Crystal, Space group, Theory, Result, experiment
SrPb₄Te₅, "I4/mmm, #139", HSE06 hybrid DFT, calculated minimum direct energy gap 1.45 eV, -
LuAc₂ScO₆, "P2₁/c, #14", HSE06 hybrid DFT, calculated minimum direct energy gap 6.09 eV; ρ_calc 8.76 g cm⁻³; E_hull (compound itself excluded from the hull) 8 meV per atom, -
LiZnTeCl, Pca21, HSE06 hybrid DFT, calculated minimum direct energy gap 3.61 eV, -
MnO, "P1, #1", r2SCAN+U, calculated minimum direct energy gap 0.54 eV, -
Mg3NF3, Pm-3m, HSE06 hybrid DFT, calculated minimum direct energy gap 5.33 eV; ρ_calc 3.20 g cm⁻³; E_hull (compound itself excluded from the hull) -11 meV per atom, "density 3.18 g/cm³ (cubic, X-ray density, powder X-ray diffraction)"
NiInCl₃, "P4/mbm, #127", r2SCAN+U+rVV10, calculated minimum direct energy gap 1.37 eV, -
chalcopyrite LiInSe₂, -, HSE06 hybrid DFT, calculated minimum direct energy gap 2.61 eV, LiInSe2 (Pna21): band gap 2.86 eV
B1 MgTe, -, HSE06 hybrid DFT, calculated minimum direct energy gap 3.08 eV; ρ_calc 4.83 g cm⁻³; E_hull (compound itself excluded from the hull) 70 meV per atom, "MgTe (F-43m): band gap 3.6 eV; MgTe (wurtzite, P63mc): density 3.85 g/cm³"
CaSnF₆, "Fm-3m, #225", HSE06 hybrid DFT, calculated minimum direct energy gap 8.10 eV; ρ_calc 3.00 g cm⁻³; E_hull (compound itself excluded from the hull) -132 meV per atom, -
LiSrBi, "P6₃/mmc, #194", HSE06 hybrid DFT, calculated minimum direct energy gap 1.18 eV, -
LiBa₃CoVO₈, "P3m1, #156", r2SCAN meta-GGA, calculated minimum direct energy gap 1.35 eV, -
AgMg₂AlS₄, "Pnma, #62", HSEsol, calculated minimum direct energy gap 3.75 eV; ρ_calc 2.94 g cm⁻³; E_hull (compound itself excluded from the hull) 40 meV per atom, -
SrCu2ZnO4, I4mm, HSE06 hybrid DFT, calculated minimum direct energy gap 2.35 eV; ρ_calc 5.29 g cm⁻³, -
SnSe, Cmc21, HSE06 hybrid DFT, calculated minimum direct energy gap 1.10 eV, "SnSe (orthorhombic layered Pmcn, Pnma): smallest direct gap 1.05 eV (300 K, polarised white-light reflection/transmission)"
CdTeO4, I41md, HSE06 hybrid DFT, calculated minimum direct energy gap 1.20 eV, -
ZnAl₂S₄, "R3m, #160", HSEsol, calculated minimum direct energy gap 1.86 eV; ρ_calc 3.07 g cm⁻³; E_hull (compound itself excluded from the hull) 144 meV per atom, "ZnAl2S4 (β', P63mc): density 2.63 g/cm³ (298 K)"
La₂NiWO₆, "P-1, #2", r2SCAN+U, calculated minimum direct energy gap 1.89 eV, -
Na₅Co₂F₁₂, "P-1, #2", r2SCAN+U, calculated minimum direct energy gap 0.89 eV, -
Be2(BO3)F, R32, r2SCAN meta-GGA, calculated minimum direct energy gap 6.99 eV, -
Cr₄SiS₈, "F-43m, #216", r2SCAN meta-GGA, calculated minimum direct energy gap 1.23 eV, -
Sr₂CrRuO₆, "R-3, #148", r2SCAN meta-GGA, calculated minimum direct energy gap 0.89 eV, -
Ba₃In₂O₅Cl₂, "I4/mmm, #139", HSE06 hybrid DFT, calculated minimum direct energy gap 3.86 eV, -
LiAl(SO₄)₂, "P3, #143", HSE06 hybrid DFT, calculated minimum direct energy gap 5.71 eV, -
Na2ReBr6, R-3, r2SCAN+rVV10, calculated minimum direct energy gap 1.88 eV, -
SrAgP, I41md, HSE06 hybrid DFT, calculated minimum direct energy gap 0.86 eV, -
Ba₂AgTeO₆, "I4/m, #87", HSE06 hybrid DFT, calculated minimum direct energy gap 1.60 eV, -
FeP₂S₂, "P2₁/c, #14", HSE06 hybrid DFT, calculated minimum direct energy gap 2.07 eV, -
LiYTe₂, "I4₁/amd, #141", r2SCAN+rVV10, calculated minimum direct energy gap 1.23 eV, -
Li₅Ni₂NbO₈, "P2, #3", HSE06 hybrid DFT, calculated minimum direct energy gap 2.67 eV; ρ_calc 4.39 g cm⁻³, -
Sr₂SeCl₂, "P-3m1, #164", DFT (PBE), calculated minimum direct energy gap 3.63 eV, -
epsilon-Bi₂O₃, -, HSE06 hybrid DFT, calculated minimum direct energy gap 3.26 eV, "Bi2O3 (β, tetragonal, P-421c): band gap 2.58 eV"
NaReO4, I41/a, r2SCAN meta-GGA, calculated minimum direct energy gap 4.07 eV, -